Simulation summary

1. Ag2In2Se3S (C2): HSE calculated lowest direct bandgap 1.17 eV
2. Rh2InGa (P4/mmm): GGA-PBEsol modulus of elasticity in shear 76 GPa, elastic modulus (E) 202 GPa
3. (1 0 0)-oriented KAlTe2 surface (I4/mcm): r²SCAN+rVV10 specific surface energy 0.31 J/m²
4. Pt7Ga (Fm-3m): r²SCAN density ρ 19.65 g cm⁻³, E_compound − E_competing phases 13 meV atom⁻¹, E_coh 5.53 eV/atom, electronic DOS g(EF) 1.25 per eV per atom
5. SrPrScO4 (P212121): HSE formation energy -3.35 eV/atom
6. Ra4Co3O10 (P21/c): r²SCAN magnetic moment per atom 0.00 μB/atom
7. Sr8CeZr7O24 (P-1): r²SCAN0 density ρ 5.56 g cm⁻³, E_compound − E_competing phases 12 meV atom⁻¹
8. HfZr7O8Se8 (R3): r²SCANh calculated band gap 3.00 eV
9. CuZr32Te31 (Cm): r²SCAN (remark: the magnetic order is undecided) magnetic moment per atom 0.00 μB/atom
10. Mg2HgTe3 (Imm2): HSE calculated band gap 2.04 eV
11. Hf2V3Co (P63/mmc): r²SCAN compression modulus 167 GPa
12. ZnSc3N2 (P63/mmc), neutral vacant N site (VN), N-rich: r²SCAN defect formation enthalpy ΔHf 4.66 eV
13. CaGe2O5 (P-1): a hybrid's calculation of manganese's light (HSE06 ΔSCF on r²SCAN+U's structure, scaled to measurement) luminescence energy of divalent manganese 2.033 eV
14. Sb2Te2S (R-3m): r²SCAN+rVV10 exfoliation energy 19.2 meV/Å^2, single-layer E_vac − E_VBM (E_vac − EF for a metal) 5.137 eV, 2D magnetization M2D of a freestanding layer 0 μB per nm², calculated ΔE (lowest direct gap − fundamental gap, free-standing 1L) 0.20 eV, calculated Eg(monolayer) − Eg(bulk) 0.65 eV
15. Zr4SiC3 (P63/mmc), neutral vacant C site (VC): r²SCAN net magnetic moment of the vacancy supercell relative to the pristine supercell 0.00 Bohr magnetons
16. Sr2P2S6 (P21/c): r²SCAN compression modulus 32 GPa
17. Hf3ZrN (Cm), S interstitial (S_i): r²SCAN E_bind (single S interstitial) 2.69 eV, relaxation volume of one S interstitial 14.4 Å3, change in total magnetic moment of the cell on adding one S atom 0.00 Bohr magnetons
18. Mg7CdAl8O8N8 (P1): HSE V/N 11.3 Å³/atom
19. Al3Se2S2 (C2/m): r²SCAN+rVV10 magnetic moment per atom 0.00 μB/atom
20. SmMnB4 (Pbam): r²SCAN (remark: 4f levels left out) calculated band gap 0.00 eV
21. BiTaO4 (Pnna), Li interstitial (Li_i): the study of a defect (r²SCAN, against HSE06's band edges) E_form (mid-gap Fermi level, growth conditions favoring the defect) 0.08 eV, interstitial E_f at EF = Eg/2 (elemental chemical potential) -2.36 eV
22. Ca2PtIrO6 (C2/m): r²SCAN calculated band gap 0.29 eV
23. Ca5Sb2Te2 (Cmce), vacant Te site (VTe): the study of a defect (r²SCAN+rVV10, against HSE06's band edges) E_form (mid-gap Fermi level, growth conditions favoring the defect) 1.10 eV
24. (1 0 5)-oriented HoCo2Si2 surface (I4/mmm), without spin polarization: r²SCAN specific surface energy 2.06 J/m²